Computed values

formula  space group  case  method  remark  result  experiment
ZnCdRb2As2  No. 187  -  PBEsol  -  elastic constant C44 13.01 GPa; Poisson's ratio (Hill average) 0.246; longitudinal speed of sound in a polycrystal 3.453 km/s; transverse speed of sound in a polycrystal 2.005 km/s; elastic Debye temperature 213.2 K  -
Ga2Ir3B  No. 25  -  PET-OMat-S (machine-learned potential)  -  shear modulus (Hill average) 82.97 GPa; Young's modulus (Hill average) 221.6 GPa; Poisson's ratio (Hill average) 0.336; longitudinal speed of sound in a polycrystal 4.751 km/s; transverse speed of sound in a polycrystal 2.363 km/s; elastic Debye temperature 331.2 K  -
ZnIr2Mg3Si2  No. 156  -  MS-PBEl  -  density of states within about 0.2 eV of the Fermi level 0.208 states/eV per atom  -
magnesium peroxide (MgO2)  No. 205  +3% uniaxial deformation along [001]  MN15-L  -  theoretical band gap 5.5 eV  MgO2 (Pa-3): optical gap = 4.41 eV (nanostructure, UV-Vis absorption)
HgSb2Se2Cl2  No. 12  -  optB88-vdW  -  energy of formation -0.6 eV/atom  -
barium disilicide (BaSi2)  No. 191  -1% uniaxial deformation along [11-20]  revTPSS  -  volume 24 Å³/atom  unstrained BaSi2 (P6/mmm): volume = 26.87 Å³/atom (diffraction)
BiInO4  No. 13  -1.5% (001) biaxial strain  HSE06  -  theoretical smallest direct gap 1.319 eV; energy relative to the unstrained cell 4.603 meV/atom; mean in-plane stress, positive in tension -3.887 GPa  -
Al2In2AsSb3  No. 25  -  HSE06  -  theoretical band gap 1.0 eV  -
Al5As3Sb2  Imm2  +3% biaxial strain in the (001) plane  HSE06  -  theoretical smallest direct gap 1.462 eV  -
Pb3ZrHf2  No. 65  -  HSE06  -  volume 24 Å³/atom  -
InGa3As3Sb  Pm  -  PBEsol  without LO-TO splitting  top optical phonon 245 cm-1  -
Ga4InPSb4  No. 82  -  PET-MAD-S 1.6 (machine-learned potential)  -  shear modulus (Hill average) 29.97 GPa; Young's modulus (Hill average) 75.02 GPa; elastic constant C11 83.65 GPa; elastic constant C12 30.28 GPa; elastic constant C13 36.67 GPa; elastic constant C33 78.89 GPa  -